DFT results

compound; space group; case; method; remark; result; lab value
Cs2Pb2Cl3IBr2; Pmm2, #25; -; r²SCAN+SOC; doubtful: it includes the strain energy of another functional's geometry; energy of formation -1.56 eV/atom; -
calcium nitride hydride; P-3m1, #164; (11-20)-oriented surface, 10.4 Å slab; LAK; -; calculated band gap 0.85 eV; -
Sn3CGe2; P3m1; -; LDA; doubtful; density of states within about 0.4 eV of the Fermi level 0.160 states/eV per atom; -
NaPt3B; P6/mmm; -; r²SCAN; -; "lattice constant a 5.559 Å; lattice constant c 5.523 Å"; a = 5.547, c = 5.504 Å (diffraction)
MoGe2; Pnma; -; optB86b-vdW; doubtful: it includes the strain energy of another functional's geometry; energy of formation -0.17 eV/atom; -
YSbI6; R3; -; PET-OMat-S+D3(BJ) (machine-learned potential); -; volume 41.1 Å³/atom; -
α-manganese(II) sulfate; -; N_O center (3-fold site), 4.17% N doping; GGA-PBE; -; "net spin moment of the cell 29 μB; largest spin moment on one atom 4.494 μB"; -
ilmenite-type MgGeO3; R-3; -; GGA-PBEsol; -; "calculated widest gap near the Fermi level 3.918 eV; calculated gap between filled and empty levels 3.918 eV"; MgGeO3 (Pbca): optical gap 5.68 eV (polycrystal, 295 K, diffuse reflectance)
SnMoS4; P-6m2, #187; Ta_Mo center, site fraction 1/4; GGA-PBE; doubtful: it includes the strain energy of another functional's geometry; substitution energy -1.26 eV; -
CsRb6Na5O12; Pmm2, #25; -; PBE+D3; -; volume 19.1 Å³/atom; -
magnesium chromite; I41/amd, #141; V_Cr[0] center, 28-atom simulation cell; r²SCAN; -; "mean outward shift of the defect site's first shell of neighbours 0.175 Å; largest shift of a host atom 0.252 Å"; -
TaNbN2; Amm2; (100) surface, 4.4 Å film; SCAN; -; work function 4.23 eV; -
NiAgIn4; I422; (100) surface, 6.7 Å film; GGA-PBEsol; -; density of states within about 0.2 eV of the Fermi level 0.457 states/eV per atom; -
D023-ZrGa3; -; (100)-oriented surface, 6.0 Å slab; WC; -; density of states within about 0.2 eV of the Fermi level 0.425 states/eV per atom; -
ZrTiSi4; F222, #22; V_Si[0] center (next to 9 Si, 2 Ti and 3 Zr), 36-atom simulation cell; GGA-PBE; -; density of states within about 0.4 eV of the Fermi level 0.441 states/eV per atom; -
β-TaNO; -; -; r²SCAN; -; calculated band gap 2.29 eV; band gap 2.4 eV (powder, diffuse reflectance)